B2 ScZn in Pm-3m
functional: PBE
atomic volume: 18.8 Å3/atom
expt.: volume = 18.80 Å³/atom (diffraction)

KLi2VS4 in I-42m
functional: r2SCAN+rVV10
atomic volume: 22.0 Å3/atom

RbMn2Zn2As3 in P4mm
functional: HSE06
atomic volume: 23.6 Å3/atom

Fe2Ru(CN)6 in P-31m, no spin
functional: r²SCAN
atomic volume: 12.0 Å3/atom

LuHfNbO6 in C2/c
functional: r2SCANh
atomic volume: 11.5 Å3/atom

GdO(OH) in P4/nmm
functional: r²SCAN
atomic volume: 10.6 Å3/atom

L12 CuAu3
functional: r²SCAN
atomic volume: 16.2 Å3/atom
expt.: volume = 15.58 Å³/atom (diffraction)

LaLuOs4B4 in F222
functional: r²SCAN
atomic volume: 14.8 Å3/atom